With r²SCAN, we obtain for the Au-Be compound Au$_2$Be [#58] a volume of 15 Å³/atom.

Calculations on the scandium nickel hydride ScNiH$_3$ [#63] with r²SCAN yield a volume of 8 Å³/atom.

Measurements on BaMgSi (P4/nmm) find a volume of 27.88 Å³/atom (diffraction). With rev-vdW-DF2, we obtain for BaMgSi [P4/nmm] a volume of 28 Å³/atom.

Calculations on the sodium lead telluride Na$_2$Pb$_2$Te$_3$ [#166] with r²SCAN+rVV10 yield a volume of 33 Å³/atom.